Q: What does PBEsol give for Sc4AlN5 (space group R-3m) (+2.4% biaxial strain in the (0001) plane)?
A: The average volume per atom is 11.0 Å³/atom.

Q: What does MACE-MPA-0 (machine-learned potential) give for AlTi₆SiC₄ (space group No. 187) (+1% biaxial strain in the (0001) plane)?
A: The average volume per atom is 12.5 Å³/atom.

Q: What does r2SCAN give for PbCsIBr₂ (space group No. 123) (on the lattice of CsPbICl2)?
A: The ⟨dNN⟩ is 3.152 angstrom and the mean bond length between the Br site and its 2 nearest neighbours is 2.848 angstrom.

Q: What does SevenNet-l3i5+D3(BJ) (machine-learned potential) give for Zn₅MgO₆ (space group No. 146)?
A: The lowest q = 0 optical phonon frequency ν_opt (minus sign if imaginary) is 95.26 cm-1.

Q: What does PBE give for MnLiAs (space group No. 129) (-0.5% biaxial strain in the (001) plane)?
A: The largest local spin magnetic moment μ_spin is 3.898 μ_B.
When unstrained MnLiAs (tetragonal, antiferromagnetic, P4/nmm) is measured, the ordered moment is 3.72 μB (for Mn, 1.6 K, neutron powder diffraction).

Q: What does rVV10 give for ordered W₀.₂₅Mo₀.₇₅SeTe (space group No. 44) (+0.75% biaxial strain in the (010) plane)?
A: The a is 3.500 angstrom, the lattice parameter b is 27.55 angstrom, the unit-cell edge length c is 6.044 angstrom, the crystal density is 7.395 g/cm3, the ⟨dNN⟩ is 2.640 angstrom and the shortest W–neighbor distance in the first coordination shell is 2.592 angstrom.

Task: estimate the LDA result for W₂AgLaO₈ (space group No. 12) (-3% biaxial strain in the (001) plane).
Answer: calculated Eg (direct) 2.754 eV

Task: estimate the PBE result for PbNbO3 (space group Pm-3m).
Answer: average volume per atom 13.6 Å³/atom

Q: What does PBEsol give for GeSi₂N₄ (space group No. 6) (+3% uniaxial strain along [100], other dimensions held)?
A: The calculated Eg (direct) is 3.404 eV.

Task: estimate the mBJ result for Li8HfO6 (space group R-3).
Answer: me* 2.22 m_0

Task: estimate the PBE result for MoVTaSi₆ (space group No. 3) (-1.2% biaxial strain in the (001) plane).
Answer: distance from Si to its farthest first-shell neighbor 3.244 angstrom and strain along the (001) plane normal 0.621 %

Task: estimate the WC result for Ga₂Sc₂Li (space group No. 127) (-2.4% biaxial strain in the (100) plane).
Answer: calculated Eg 0.00 eV